According to PBEsol, a nanosheet of Ti2Cl3Br3 (+2% biaxial strain in its plane) (remark: doubtful: the gap is so narrow that the bands may be crossed or inverted) has a calculated VBM–CBM gap of 0.06 eV.
At the MS2 level, trigonal Mo2Fe2NiSi4 (P3m1, No. 156) shows a calculated VBM–CBM gap of 0.00 eV.
At the HSE06@PBE level, Na2Sb2TeSe3 (Pm) (-3% biaxial strain in the (001) plane) shows a calculated VBM–CBM gap of 1.30 eV.
According to PBEsol, Sc2BiAlO6 (R3) (-1% uniaxial strain along [0001]) has a calculated VBM–CBM gap of 2.48 eV.
As measured, InAs (wurtzite, P63mc) has a band gap of 0.48 eV (nanostructure, 10 K, polarized photocurrent spectroscopy). At the HSE06 level, wurtzite InAs (P63mc) shows a calculated VBM–CBM gap of 0.18 eV.
According to PBEsol+D3, MgZnI4 (P2/m) has a calculated VBM–CBM gap of 2.12 eV.
At the r2SCAN level, CdHgTe2 (R3m) (remark: doubtful: the gap is so narrow that the bands may be crossed or inverted) shows a calculated VBM–CBM gap of 0.13 eV.
When CaO (Fm-3m) is measured, the band gap is 6.9 eV (direct, optical). At the GW (G₀W₀@PBE) level, rock-salt calcium oxide shows a calculated VBM–CBM gap of 5.91 eV.